Computed values

With rVV10, we obtain for C22H8S6 (P-1, no. 2) (at 1 GPa) (remark: without LO-TO splitting) a highest optical phonon frequency at Γ of 3129 1/cm.
Calculations on F3MnTl (Pm-3m, no. 221) (+2% uniaxial strain along [001]) with HSE06 hybrid DFT yield a calculated E_g of 4.24 eV.
With DFT (PBEsol), we obtain for AuBa2IO2 (R-3m, no. 166) (remark: doubtful) a m_h* (harmonic average over directions) of 3.961 m0.
Calculations on FePd2Zr (I4/mmm, no. 139) with r2SCAN-L yield a formation energy of -0.43 eV/atom.
With r2SCAN meta-GGA, we obtain for Co2HfNiSi5 (P3m1, no. 156) (+1.6% uniaxial strain along [0001]) an average lateral strain of -0.494 %.
With MS-PBEl, we obtain for InPdPrPt (P6_3mc, no. 186) a density of states within about 0.2 eV of the Fermi energy of 0.636 states/eV per atom, a spin polarization P close to the Fermi level of 26.93 % and a max. atomic spin moment m_s of 1.955 μB.
Calculations on CoTe4Ti2 (C2/m, no. 12) with PBEsol+DMFT yield a largest local d moment surviving at long times in the paramagnet of 0.774 μB, a maximum instantaneous local moment of a d shell of 1.639 μB and a quasiparticle mass enhancement 1/Z of 1.890.
Calculations on Au2CdS2Se2Si (C2, no. 5) with HSE06 hybrid DFT yield a bulk modulus B_0 of 39 GPa.
Experimentally, O2Ti (anatase, I41/amd) has a smallest direct gap of 3.98 eV (experiment quoted from earlier work). Experimentally, O2Ti (phase not stated) has a Poisson's ratio of 0.268 (single crystal). Experimentally, O2Ti (rutile, P42/mnm) has a shear modulus of 112.4 GPa (298 K, isotropic average), a longitudinal speed of sound of 9.2 km/s (polycrystal) and a transverse speed of sound of 5.138 km/s (single crystal, 298 K, Hill average from single-crystal constants, ultrasonic pulse). Experimentally, O2Ti (tetragonal) has a Young's modulus of 283 GPa. Calculations on baddeleyite-type O2Ti with HSE06 hybrid DFT yield a calculated E_g (direct) of 4.043 eV, a Hill-averaged shear modulus G_H of 99.03 GPa, a modulus of elasticity (Hill average) of 250.0 GPa, a VRH Poisson's ratio of 0.262, a longitudinal acoustic velocity (polycrystalline average) of 8.163 km/s and a v_t (polycrystal) of 4.634 km/s.
Calculations on CuGaMg2Se4 (Aem2, no. 39) with HSE06 hybrid DFT yield a formation energy of -1.00 eV/atom.
With PBEsol+SOC, we obtain for Cu8Fe2Pt (C2/m, no. 12) a density of states within about 0.4 eV of the Fermi energy of 0.556 states/eV per atom, a max. atomic spin moment m_s of 2.617 μB and a largest absolute orbital contribution to an atom's magnetic moment of 0.058 μB.
With PET-OMat-S (machine-learned potential), we obtain for LiRu2Sc8Zn (I4/mmm, no. 139) a single-crystal elastic constant C44 of 39.71 GPa, a VRH Poisson's ratio of 0.276, a longitudinal acoustic velocity (polycrystalline average) of 5.188 km/s, a v_t (polycrystal) of 2.885 km/s and a Debye temperature (elastic) of 349.7 K.
With PET-MAD-S 1.6 (machine-learned potential), we obtain for Zr3Bi2Sb (Cmcm) (-4.5% uniaxial strain along [010]) a strain energy per atom of 22.10 meV atom⁻¹ and a uniaxial stress (+ tensile, − compressive) of -6.854 GPa.
With HSE06+D3, we obtain for C3H9ClSn (P21/m) (at 2 GPa) a volume of 10.3 Å3/atom.
Calculations on tetragonal BCr2 (+2% uniaxial strain along [001], other dimensions held) with r2SCAN meta-GGA yield a R at 589 nm of 59.35 %, a 589 nm refractive index of 3.557, an extinction coefficient k at 589 nm of 3.773, a 193 nm refractive index of 1.363 and an extinction coefficient k at 193 nm of 2.415.
With r2SCAN meta-GGA, we obtain for Mo2Si (P-31m, no. 162) (+1.5% biaxial strain in the (0001) plane) a cell parameter a of 5.952 Å, a c of 5.232 Å, a crystallographic density D_x of 6.828 g/cc, a mean distance to the closest neighbouring atom of 2.408 Å, a minimum first-shell distance around Si of 2.467 Å and a longest Si–X distance (X = first-shell neighbor) of 2.504 Å.
With GFN1-xTB (tight binding), we obtain for MoNbS6W (P3m1, no. 156) (-3% uniaxial strain along [11-20]) (remark: doubtful: it relaxed to a cell whose proportions differ from the given one's by over 8%) a density of states within about 0.2 eV of the Fermi energy of 0.469 states/eV per atom, a strain energy per atom of 7.198 meV atom⁻¹ and a uniaxial stress (+ tensile, − compressive) of -4.879 GPa.
With DFT (PBEsol), we obtain for CdGeK2O4 (I-4, no. 82) a minimum optical phonon frequency ω_min at the Γ point (imaginary modes negative) of 77.97 1/cm, an average ε_∞ of 3.280, a zero-frequency electronic refractive index (directional average) of 1.811 and a birefringence (n_e − n_o) of -0.029.
With DFT (PBEsol), we obtain for orthorhombic CaO3Zr (+1.6% uniaxial strain along [010], other dimensions held) an optical transition energy (median) of 7.794 eV, a strain energy per atom of 2.544 meV atom⁻¹ and a uniaxial stress (+ tensile, − compressive) of 4.394 GPa.
Calculations on Al4As4HgS (R3m, no. 160) with r2SCAN meta-GGA yield a crystallographic density D_x of 4.551 g/cc, a mean distance to the closest neighbouring atom of 2.425 Å, a cell parameter a of 4.033 Å, a c of 49.76 Å and an average nearest-neighbor distance at the 4-coordinate Al site of 2.448 Å.
With GW (G0W0 from HSE06), we obtain for C20H20S2 (P-1, no. 2) (at 1 GPa) a calculated E_g (direct) of 4.625 eV.
With DFT (PBEsol), we obtain for AlTa2V3 (P4/mmm, no. 123) (on the lattice of V3W2Al) a bulk modulus B_0 of 220 GPa.
With PET-OMat-S (machine-learned potential), we obtain for IrLiSn2 (Cmcm, no. 63) (remark: doubtful: it relaxed to a cell whose proportions differ from the given one's by over 8%) a Hill-averaged shear modulus G_H of 19.60 GPa, a modulus of elasticity (Hill average) of 53.86 GPa, a VRH Poisson's ratio of 0.374, a longitudinal acoustic velocity (polycrystalline average) of 3.316 km/s, a v_t (polycrystal) of 1.486 km/s and a Debye temperature (elastic) of 182.6 K.
Calculations on AuBa6Cd (I4/mmm, no. 139) with PET-MAD-S 1.6 (machine-learned potential) (remark: without LO-TO splitting) yield a highest optical phonon frequency at Γ of 101 1/cm.